First-principles data

HfTi6N7 [C2/m, monoclinic], -0.8% uniaxial strain along [001] by SevenNet-0 (machine-learned potential) => energy relative to the unstrained cell 0.447 meV/atom, uniaxial stress, positive in tension -1.785 GPa
Ni6GaAl [P4/mmm, tetragonal], at 1.5 GPa by DFT-PBE => magnetic moment 0.17 μB per atom
InAlSbAs [R3m, rhombohedral] by PET-MAD-S 1.6 (machine-learned potential) (remark: without LO-TO splitting) => highest zone-center phonon 315 cm⁻¹
BAlNP [R3m], +2% biaxial strain in the (0001) plane, other dimensions held by DFT-PBEsol => lowest optical phonon at the zone centre (negative if imaginary) 195.6 cm⁻¹, mean electronic relative permittivity 7.328
CdGeCO [P3m1, trigonal] by PW91 => theoretical band gap 0.00 eV
2H-WSe2 [P63/mmc], +1% biaxial strain in the (0001) plane, other dimensions held by GFN1-xTB (tight binding) => hole mass (harmonic mean over directions) 0.729 m_e, energy relative to the unstrained cell 2.406 meV/atom, mean in-plane stress, positive in tension 1.989 GPa; vs expt.: WSe2 (single layer, P63/mmc): hole mass 0.54 m_e (monolayer, film, ARPES)
Si7Ge3Sn4 [R3m, rhombohedral] by PET-OMAD-S (machine-learned potential) (remark: without LO-TO splitting) => highest zone-center phonon 458 cm⁻¹
cubic Na2WO4, +0.8% biaxial strain in the (001) plane by DFT (LDA) => electron effective mass 0.54 electron masses
CoCl2, 2D slab by DFT-PBE => electron affinity 5.92 eV
Si2GeO6 [C2, monoclinic], +0.75% biaxial strain in the (001) plane by DFT-PBE => theoretical smallest direct gap 4.692 eV
HgMgSe2 [R3m, rhombohedral] by PBE+D3(BJ) (remark: doubtful: it includes the strain energy of another functional's geometry) => formation energy -0.70 eV per atom
ZrN [P63/mmc] by rSCAN => density of states within about 0.2 eV of the Fermi level 0.321 states/eV per atom
Ca4SbNbS8 [C2/m, monoclinic] by DFT-PBE => volume 24.9 Å³ per atom
InAlO3 [Imma], +2% biaxial strain in the (010) plane, other dimensions held by optB88-vdW => theoretical band gap 1.44 eV
Nb2SSe2Te [P3m1, trigonal], P3m1 order with 27% unlike pairs by r2SCAN+D3(BJ) => density of states within about 0.4 eV of the Fermi level 0.712 states/eV per atom, energy relative to the P3m1 order with 8% unlike pairs -4.317 meV/atom
GeSiO4 [I-4, tetragonal], -2% biaxial strain in the (001) plane by WC => volume 14.3 Å³ per atom